DFT results

r²SCAN gives SrCdSi (P6̄m2) a density of states within about 0.2 eV of the Fermi energy of 0.353 states/eV per atom, an average electron speed at the Fermi level of 4.341 10⁵ m/s, a Voigt–Reuss–Hill shear modulus of 30.94 GPa, a Hill Young's modulus EH of 76.17 GPa, a single-crystal elastic constant C11 of 113.3 GPa and a single-crystal elastic constant C12 of 36.63 GPa.
GGA-PBEsol predicts that Sn3PbO8 (Immm) has a bulk modulus B of 175 GPa.
GGA-PBEsol gives TiVC₂ (P4̄m2) (using the TiSiC₂ cell parameters) an average nearest-neighbor distance of 1.940 Å and a ⟨dNN⟩ (V site, 4-fold coordination) of 1.916 Å.
RPBE predicts that ordered Cd₀.₅Zn₀.₅S (P4̄m2) ((001) biaxial strain, ε = +1.2%) has a strain energy per atom of 1.247 meV atom⁻¹ and a half-trace of the in-plane stress tensor (compression negative) of 0.730 GPa.
PET-OMAD-S (machine-learned potential) predicts that Ga₃P₂N (P3m1) has a single-crystal elastic constant C44 of 44.22 GPa, a Hill-averaged Poisson ratio of 0.283, a calculated Vickers hardness (empirical relation) of 7.364 GPa, a longitudinal sound speed in the polycrystalline material of 5.897 km/s, a transverse elastic wave velocity in the polycrystal of 3.244 km/s and a Debye temperature from elastic constants of 418.4 K.
PET-OMat-S (machine-learned potential) gives Cd2HgSeTe2 (I-4m2) a Voigt–Reuss–Hill shear modulus of 14.17 GPa, a Hill Young's modulus EH of 37.70 GPa, a single-crystal elastic constant C11 of 60.60 GPa, a single-crystal elastic constant C12 of 19.80 GPa, a single-crystal elastic constant C13 of 31.50 GPa and a single-crystal elastic constant C33 of 45.74 GPa.
vdW-DF-C09 gives SrMg₂As₂ (P3̄m1) a calculated electronic band gap of 1.40 eV.
PET-OMAD-S (machine-learned potential) gives Mg4SnSi (P4/mmm) an atomic volume of 23.2 Å³ per atom.
PET-OMAD-S (machine-learned potential) gives NbSb₂ (C2/m) (remark: without LO-TO splitting) a highest optical phonon frequency at Γ of 238 1/cm.
GW (G₀W₀@PBEsol) gives O3-NaScO₂ (under 8 GPa pressure) a calculated lowest direct band-gap energy E_dir of 7.275 eV.
GGA-PBEsol gives zinc-blende SiGe (F-43m) (-0.5% biaxial strain in the (001) plane) a bulk modulus B of 83 GPa.
Experimentally, CoSe2 (Pa-3) has a = 5.866 Å (pyrite) and a density of 7.12 g/cm³ (trogtalite, calculated from X-ray cell). GGA-PBEsol gives cubic CoSe₂ (Pa3̄) a cell length a of 5.732 Å, a mass density of 7.649 g/cm^3 and an average nearest-neighbor distance of 2.370 Å.
DFT-LDA predicts that TaVC (P3m1) has a calculated electronic band gap of 0.00 eV.
GGA-PBEsol predicts that ordered Cd₀.₅Zn₀.₅Se (R3m) (using the MgZnSe₂ cell parameters) (remark: without LO-TO splitting) has a highest optical phonon frequency at Γ of 226 1/cm.
Measurements on CaAl2Ge2 (P-3m1) find a volume of 21.68 Å³/atom (293 K, diffraction). GGA-PBEsol gives CaAl₂Ge₂ (P3̄m1) an atomic volume of 21.1 Å³ per atom.
DFT-LDA predicts that MgCuO₂ (R3m) has an atomic volume of 11.3 Å³ per atom.